Computed values

Compound & Space group & System & Method & Remark & Result & experimental value \\
\hline
ordered Al$_{2}$As$_{0.5}$Sb$_{0.5}$Bi & P2/m & at 0.5 GPa & HSE06 & - & volume 23 Å³/atom & - \\
zirconium disulfide & P6$_{3}$mc & - & r2SCAN+D3(BJ) & without LO-TO splitting & highest zone-center phonon frequency 354 cm-1 & ZrS2 (1T trigonal (phase I), P-3m1): highest zone-centre phonon 332.7 cm⁻¹ (powder, Raman scattering) \\
BaCaCu2Si2 & P-3m1 & - & PBEsol & - & density of states within about 0.2 eV of the Fermi level 0.685 states/eV per atom; shear modulus (Hill average) 28.69 GPa; Young's modulus (Hill average) 74.66 GPa; elastic constant C11 113.3 GPa; elastic constant C12 60.76 GPa; elastic constant C13 38.88 GPa & - \\
KGaTe2 & I4/mcm & - & PBEsol & - & lowest optical phonon at the zone centre (negative if imaginary) 56.30 cm⁻¹ & - \\
ordered In$_{0.2}$Ga$_{0.8}$As$_{0.4}$Sb$_{0.6}$ & R3m & +0.75% uniaxial strain along [0001] & r2SCAN & - & density of states within about 0.2 eV of the Fermi level 0.024 states/eV per atom; energy relative to the unstrained cell 0.513 meV/atom; uniaxial stress, positive in tension 0.797 GPa & - \\
Ni7Al & I4/mmm & +0.75% biaxial strain in the (100) plane & PET-OMat-S (machine-learned potential) & - & volume 11 Å³/atom & - \\
InAl4As2Sb3 & Cm & +1% uniaxial strain along [010] & PBEsol & without LO-TO splitting & highest zone-center phonon frequency 338 cm-1 & - \\
BaIn$_{2}$Te$_{2}$Se$_{2}$ & C2 & - & rev-vdW-DF2 & doubtful: it includes the strain energy of another functional's geometry & formation energy -0.9 eV/atom & - \\
ordered Ga$_{0.2}$Al$_{0.8}$Sb$_{0.6}$As$_{0.4}$ & R3m & - & PBEsol & without LO-TO splitting & highest zone-center phonon frequency 355 cm-1 & - \\
SrMoF6 & I4/m & +2% uniaxial strain along [110] & PBEsol & without LO-TO splitting & highest zone-center phonon frequency 624 cm-1 & - \\
CaHgSe$_{2}$ & R$\bar{3}$m & - & PET-OMat-S+D3(BJ) (machine-learned potential) & - & formation energy -1.0 eV/atom & - \\
Li$_{2}$HgSnSeTe$_{3}$ & Cm & +2.4% uniaxial strain along [010], other dimensions held & LDA & - & energy relative to the unstrained cell 3.047 meV/atom; uniaxial stress, positive in tension 1.396 GPa & - \\
K$_{3}$Sc$_{3}$Se$_{2}$STe$_{3}$ & Cm & +1.6% uniaxial strain along [100], other dimensions held & r2SCAN & - & static dielectric constant 15 & - \\
ordered IrAsSe$_{0.75}$S$_{0.25}$ & R3 & - & HSE06 & - & formation energy -0.7 eV/atom & - \\
Ga$_{2}$AlSb$_{3}$ & P3m1 & - & PET-MAD-S 1.6+D3(BJ) (machine-learned potential) & - & volume 29 Å³/atom & - \\
NbRh & P2/m & - & PBEsol & without LO-TO splitting & highest zone-center phonon frequency 214 cm-1 & - \\